As measured, unstrained MgTe (F-43m) has a band gap of 3.5 eV (quoted in the Experimental column of Table 1). Within HSE06 hybrid DFT, magnesium telluride in F4̄3m, no. 216 (cell parameters taken from MnTe) is found to have a calculated smallest direct gap of 3.372 eV.